Calculated properties

rhombohedral MgGeN2 (R3m, No. 160), ε_biax = +1.5% in the (0001) plane, all other strains zero by PBEsol (remark: doubtful: the gap is so narrow that the bands may be crossed or inverted) → calculated band gap 0.04 eV; vs experiment: MgGeN2 (Pna21): band gap = 4.28 eV (film, optical transmittance)
monoclinic YSc2N3 (C2/m, No. 12), +1.5% (001) biaxial strain by MACE-MPA-0+D3(BJ) (machine-learned potential) → V/N 12.6 A^3/atom